formula; symmetry; system; functional; remark; result; experimental value
cubic CsPbCl3; Pm-3m; -; MACE-MPA-0 (machine-learned potential); -; volume 38.1 Å³/atom; volume 35.22 Å³/atom (diffraction)
HfZrTiN3; Imm2; -; r2SCAN; -; volume 11.1 Å³/atom; -
Sn2PtS6; P-3m1, no. 164; nitrogen replacing sulfur (site 1 of 3), on 1 of 24 sublattice sites; PBE+D3(BJ); -; "lattice constant a 3.615 Å; lattice constant c 16.35 Å; mean distance from the doped site to its 3 nearest neighbours 2.138 Å; change in volume per atom -1.398 %"; -
4H-gallium selenide; -; nanosheet, 3 ML; HSE06; -; electron affinity 3.65 eV; GaSe (phase not stated): electron affinity 3.35 eV
ordered In0.5Al0.5N; I-42d, no. 122; neutral vacancy on the indium sublattice, 32-atom supercell; PBE0; -; "calculated widest gap near the Fermi level 0.773 eV; calculated gap between filled and empty levels 0.000 eV; net spin moment of the cell 1 μB; largest spin moment on one atom 0.175 μB"; In0.5Al0.5N (alloy, wurtzite, P63mc): optical gap 2.56 eV (film, sputtered on sapphire, degenerate n-type 10^20-10^21 cm-3, Burstein-Moss shifted)
beta-antimony tetroxide; C2/c, no. 15; -; PBEsol; -; energy of formation -1.49 eV/atom; Sb2O4 (phase not stated): formation enthalpy -213 kcal/mol (298 K)
TiGeSi2O8; Immm, no. 71; neutral vacancy on the oxygen sublattice (next to 2 Si and 1 Ti), 36-atom supercell; PBEsol; doubtful: the moment doesn't fit the electron count, so bands are partly filled on this k-mesh; "calculated widest gap near the Fermi level 1.874 eV; calculated gap between filled and empty levels 0.000 eV"; -
VW2Si6; C2/m, no. 12; -; PBEsol; -; lowest optical phonon at the zone centre (negative if imaginary) 166.7 cm⁻¹; -
ordered Mo0.5W0.5S2; P-6m2, no. 187; neutral vacancy on the molybdenum sublattice, 24-atom supercell; PBE+D3(BJ); doubtful: the moment doesn't fit the electron count, so bands are partly filled on this k-mesh; "net spin moment of the cell 1.812 μB; largest spin moment on one atom 0.191 μB"; -
PtNiSi2; Pmn2_1, no. 31; -; PBE; -; volume 13.9 Å³/atom; -
MnZnO3; R32, no. 155; lanthanum replacing manganese, on 1 of 8 sublattice sites; r2SCAN; doubtful: it includes the strain energy of another functional's geometry; substitution energy -1.14 eV; -
SrCu2S2; I4/mmm, no. 139; neutral sulfur on the copper site, 45-atom simulation cell, with respect to the elemental phases; PBEsol; -; defect formation energy 1.80 eV; -
6H-zinc sulfide; -; (10-10) face, slab thickness = 7.8 Å; HSE06@PBE; -; calculated band gap 1.99 eV; bulk ZnS (6H, P63mc): band gap 3.84 eV
Hf3Zr2TiC3N3; P31m, no. 157; -; rev-vdW-DF2; doubtful: it includes the strain energy of another functional's geometry; energy of formation -1.40 eV/atom; -
Si2GeSn; P3m1; S substituting for Ge, 1 in 9; PET-OMat-S (machine-learned potential); -; substitution energy 0.12 eV; -
Ta4VC5; R-3m, no. 166; phosphorus replacing carbon (site 1 of 3), 20% P doping; rSCAN; -; density of states within about 0.4 eV of the Fermi level 0.520 states/eV per atom; -
ReCrO6; -; nanosheet; RPBE; -; "density of states within about 0.4 eV of the Fermi level 0.220 states/eV per atom; spin polarisation near the Fermi level 15.49 %; largest spin moment on one atom 0.255 μB"; -
Cs2PdCl4 (cesium tetrachloropalladate(II)); P4/mmm, no. 123; neutral vacancy on the palladium sublattice, 28-atom supercell; PBEsol; -; "mean outward shift of the defect site's first shell of neighbours 0.329 Å; largest shift of a host atom 0.329 Å"; -
Hf3S5Se; -; arsenic replacing sulfur (site 1 of 2) in a sheet, 20% As doping; HSE06; doubtful; work function 6.65 eV; -
SnGeO4; I41/a; (001) surface, 8.0 Å film; r2SCAN; -; surface energy 0.82 J/m2; -
calcite-type indium borate; R-3c, no. 167; -; HSE06@PBE; -; calculated band gap 4.30 eV; band gap 5.4 eV (powder)
ordered Sb2Se0.5S2.5; -; nanosheet; PBE+D3; doubtful: it includes the strain energy of another functional's geometry; energy of mixing from Sb2Se3 and Sb2S3 as such sheets 16.01 meV/atom; -
CsCdBr3; P63/mmc; Al substituting for Cd, 1 in 6; WC; -; "calculated widest gap near the Fermi level 2.868 eV; calculated gap between filled and empty levels 0.000 eV"; undoped CsCdBr3 (P63/mmc): optical gap 4.1 eV (experimental value quoted from earlier work)
Ti3Ni3GeSi2; P-6, no. 174; -; PBE; -; energy of formation -0.76 eV/atom; -
ordered W0.5Mo0.5S1.5Se0.5; -; nanosheet; WC; doubtful; electron affinity 4.25 eV; -
Sn3H; -; nanosheet; PBE; -; work function 4.55 eV; -
BiTeI (bismuth telluroiodide); P6_3mc, no. 186; nanosheet, 1-layer slab; PBE0@PBE; -; calculated smallest direct gap 3.075 eV; bulk BiTeI (P-3m1): band gap 0.38 eV
Bi2Te2Se; -; nanosheet; HSE06@PBE; -; calculated band gap 1.49 eV; -
EuS; Fm-3m; (001) surface, 8.6 Å film; PBEsol; -; net moment 3.48 μB/atom; -
Na3Sn; I4/mmm, no. 139; -; PBEsol; -; density of states within about 0.4 eV of the Fermi level 0.378 states/eV per atom; -
PbGe; F-43m, no. 216; (110) face, slab thickness = 4.5 Å; PBE; -; "mean distance to the nearest neighbour 2.763 Å; distance between the film's outermost nuclei 2.938 Å; shortest distance between two atoms 2.763 Å"; -
Ge2Si3C3Sn2; P3m1, no. 156; neutral carbon on the silicon site (site 3 of 3), 30-atom supercell; r2SCAN; -; density of states within about 0.4 eV of the Fermi level 0.062 states/eV per atom; -